Simulation summary

## ordered In0.5Ga0.5N (P3m1, no. 156), neutral v_Ga (site 2 of 2), supercell size: 32 atoms
PBEsol results
remark: doubtful: the moment doesn't fit the electron count, so bands are partly filled on this k-mesh
calculated largest spacing between adjacent energy levels near the Fermi level: 0.260 eV
calculated HOMO-LUMO gap: 0.000 eV
measured: In0.5Ga0.5N (alloy, wurtzite, P63mc): band gap 1.75 eV (film, 295 K, optical absorption)

## Cs2MnTe2 (C2/c, no. 15), Ba_Cs, 1 of 12 replaced
r2SCAN results
remark: doubtful
total spin magnetic moment of the cell: 0.000 μ_B
largest local magnetic moment (spin contribution): 4.345 μ_B

## bcc iron (Im-3m, no. 229)
PBEsol results
atomic volume: 10.8 Å^3/atom
measured: volume 11.76 Å³/atom (298 K, diffraction)

## Si2CGe (P3m1, no. 156), Sb_Ge, 1 of 9 replaced
PBEsol results
lattice parameter a: 3.436 angstrom
c-axis length: 5.963 angstrom
mean dopant-site bond length (CN = 4): 2.482 angstrom
ΔV/V (per-atom volumes): 1.574 %